Computed values

formula, space group, system, functional, result, expt.
HfO2, "P4_2/nmc, tetragonal", (001)-plane biaxial strain: +1.5%, HSE06@PBE, computed smallest direct gap 6.393 eV, "unstrained HfO2 (monoclinic, P21/c): smallest direct gap 5.61 eV (powder, 300 K, diffuse reflectance)"
Sn3SiGe4, "P3m1, trigonal", (11-20)-plane biaxial strain: -2.4%, GFN1-xTB (tight binding), volume 26.5 Å³/atom, -
MnCoP, "Pnma, orthorhombic", (100)-plane biaxial strain: -1.5%, GGA-PBEsol, computed band gap 0.00 eV, -
SiGe, "Amm2, orthorhombic", (100)-plane biaxial strain: +2.4%, PBE0, computed smallest direct gap 1.572 eV, -